{"formula": "tetragonal HfPt", "sg": "P4/nmm", "xc": "r²SCAN+rVV10", "calculated E_gap [eV]": 0.00}
{"formula": "half-Heusler LiNZn", "xc": "DD-r²SCANH", "calculated E_gap [eV]": 1.97, "expt.": "band gap = 1.98 eV (photoacoustic spectroscopy)"}
{"formula": "CClN", "sg": "Pmmn", "case": "at 6 GPa", "xc": "QSGW", "calculated E_gap [eV]": 8.75}
{"formula": "trigonal CNV4", "sg": "P-3m1", "case": "same cell size and shape as Ta4CN", "xc": "BEEF-vdW", "calculated E_gap [eV]": 0.00}
{"formula": "ThCr2Si2-type Co2LaP2", "sg": "I4/mmm", "case": "at p = 6 GPa", "xc": "DFT (r2SCAN)", "calculated E_gap [eV]": 0.00, "expt.": "Co2LaP2 (I4/mmm) at ambient pressure: band gap = 0 eV (a metal, no gap)"}
{"formula": "CuAu-ordered CuInS2", "xc": "r²SCAN+D3(BJ)-ATM", "calculated E_gap [eV]": 0.36, "expt.": "CuInS2 (chalcopyrite, I-42d): band gap = 1.53 eV"}
{"formula": "cubic Li", "sg": "Im-3m", "case": "+2.4% uniaxial strain parallel to [001]", "xc": "HISS", "calculated E_gap [eV]": 0.00, "expt.": "unstrained Li (bcc, Im-3m): band gap = 0 eV (a metal, no gap)"}
{"formula": "hexagonal Sc2TaZn6", "sg": "P6/mmm", "xc": "rVV10", "calculated E_gap [eV]": 0.00}
{"formula": "γ-CuTi", "sg": "P4/nmm", "case": "(100) in-plane biaxial strain of +1.2%", "xc": "r²SCAN+D3(BJ)-ATM", "calculated E_gap [eV]": 0.00}
{"formula": "cubic AgLi2Sn", "sg": "Fm-3m", "case": "same cell size and shape as Rh2AgSn", "xc": "WC", "calculated E_gap [eV]": 0.00}
{"formula": "1T-HfSe2", "xc": "HLE17", "calculated E_gap [eV]": 0.86, "expt.": "band gap = 1.1 eV"}
{"formula": "orthorhombic Al3AsGa2P4", "sg": "Imm2", "case": "(010) in-plane biaxial strain of -2.4%", "xc": "DFT (r2SCAN)", "calculated E_gap [eV]": 1.43}
{"formula": "Al2Y", "sg": "I4/mmm", "xc": "SCAN+rVV10", "calculated E_gap [eV]": 0.00, "expt.": "Al2Y (Fd-3m): band gap = 0 eV (a metal, no gap)"}
{"formula": "hexagonal SSc2Se", "sg": "P63/mmc", "xc": "optB88-vdW", "calculated E_gap [eV]": 0.00}
{"formula": "monoclinic Ba4BrFP2", "sg": "P2/m", "xc": "hybrid DFT (HSE06)", "calculated E_gap [eV]": 1.67}
{"formula": "Nb3S3SeTe2", "sg": "Cm", "xc": "HSE06+D3(BJ)", "calculated E_gap [eV]": 0.00}